When AlNdGe [No. 109] is calculated with r2SCAN+D3, the volume is 22 Å³/atom.
When Ag3Ba4Ge20 [No. 223] is calculated with vdW-DF2, the volume is 28 Å³/atom. In experiments on it, the volume is 23.59 Å³/atom (diffraction).
We ran OFR2 on CoLuC2 [No. 38] and found that its volume is 11 Å³/atom.
When LaOs4Sb12 [Im-3] is calculated with DFT (r2SCAN), the volume is 24 Å³/atom.
We ran LAK on alpha-copper indium diselenide and found that its volume is 26 Å³/atom. Experiment gives CuInSe2 (I-42d) a volume of 24.26 Å³/atom (diffraction).
We ran DFT-PBE on Cd3Cs2Te4 [No. 72] and found that its volume is 41 Å³/atom. Measurements on Cd3Cs2Te4 (Ibam) find a volume of 37.08 Å³/atom (diffraction).
We ran DFT (LDA) on ScSI [No. 59] and found that its volume is 27 Å³/atom.
We ran hybrid DFT (HSE06) on BaZnOS [Cmcm] and found that its volume is 20 Å³/atom. In the lab, BaZnOS (Cmcm) shows a volume of 19.47 Å³/atom (240 K, diffraction).
When CsTa3O12Se2 [No. 164] is calculated with DFT-PBE, the volume is 17 Å³/atom. Experimentally, it has a volume of 15.47 Å³/atom (293 K, diffraction).
We ran PBE0 on rock-salt europium sulfide and found that its volume is 27 Å³/atom. Measurements on it find a volume of 26.58 Å³/atom (diffraction).
When Hg3Tl2S4 [No. 15] is calculated with r2SCAN+D4, the volume is 26 Å³/atom. Experiment gives it a volume of 25.07 Å³/atom (293 K, diffraction).
We ran r2SCAN+U on monoclinic nickel tungstate and found that its volume is 11 Å³/atom. When it is measured, the volume is 10.65 Å³/atom (diffraction).
When tetragonal tungsten disilicide [No. 139] is calculated with revTPSS, the volume is 13 Å³/atom. In experiments on it, the volume is 13.48 Å³/atom (diffraction).
We ran optB88-vdW on B2 GaRh [No. 221] and found that its volume is 14 Å³/atom. In the lab, GaRh (Pm-3m) shows a volume of 13.55 Å³/atom (diffraction).
When AlZrNi2 [No. 225] is calculated with r2SCAN-L, the volume is 14 Å³/atom.
When B1 praseodymium arsenide is calculated with hybrid DFT (HSE06), the volume is 28 Å³/atom. In the lab, PrAs (Fm-3m) shows a volume of 26.96 Å³/atom (diffraction).
We ran rev-vdW-DF2 on Th7Rh3 [P63mc] and found that its volume is 27 Å³/atom. As measured, it has a volume of 27.40 Å³/atom (diffraction).
We ran optB86b-vdW on RbH3Se2O6 [No. 19] and found that its volume is 14 Å³/atom. In the lab, it shows a volume of 13.74 Å³/atom (diffraction).
We ran revTPSS on Ni2B [I4/mcm] and found that its volume is 8 Å³/atom. Experimentally, it has a volume of 8.82 Å³/atom (diffraction).
We ran HSE06+D3 on Heusler FeCo2Ge [No. 225] and found that its volume is 11 Å³/atom.
When rock-salt strontium sulfide is calculated with MACE-MPA-0 (a learned potential that was trained on PBE), at its own relaxed structure and not DFT's, the volume is 28 Å³/atom. Experiment gives SrS (Fm-3m) a volume of 27.26 Å³/atom (diffraction).
We ran optB88-vdW on HfRh [Pm-3m] and found that its volume is 17 Å³/atom. As measured, HfRh (Pm-3m) has a volume of 16.80 Å³/atom (diffraction).
We ran PET-OMATPES (a learned potential that was trained on r2SCAN), at its own relaxed structure and not DFT's on α-ThC2 [C2/c] and found that its volume is 16 Å³/atom. Measurements on it find a volume of 14.69 Å³/atom (diffraction).
We ran PBE+D3 on A15 trimolybdenum silicide and found that its volume is 14 Å³/atom. In experiments on Mo3Si (Pm-3n), the volume is 14.58 Å³/atom (diffraction).
We ran r2SCANh on C15 Mo2Hf and found that its volume is 18 Å³/atom. Experiment gives it a volume of 17.97 Å³/atom (diffraction).
We ran RPBE on SnMn3 [No. 194] and found that its volume is 15 Å³/atom. Measurements on SnMn3 (P63/mmc) find a volume of 15.77 Å³/atom (diffraction).
We ran hybrid DFT (HSE06) on Lu2O3 [Ia-3] and found that its volume is 14 Å³/atom. Measurements on it find a volume of 14.04 Å³/atom (diffraction).
We ran DFT (r2SCAN) on rock-salt uranium nitride and found that its volume is 15 Å³/atom. Experiment gives UN (Fm-3m) a volume of 14.62 Å³/atom (diffraction).
We ran vdW-DF3-opt2 on CuInTe2 [I-42d] and found that its volume is 30 Å³/atom. Measurements on it find a volume of 29.33 Å³/atom (diffraction).
We ran DFT (r2SCAN) on Ga4Mn [No. 229] and found that its volume is 17 Å³/atom.
When face-centered cubic lead is calculated with r2SCANh, the volume is 31 Å³/atom. Experiment gives it a volume of 30.33 Å³/atom (diffraction).
When Mg3SrSiN4 [No. 88] is calculated with MS2, the volume is 12 Å³/atom. As measured, it has a volume of 12.40 Å³/atom (293 K, diffraction).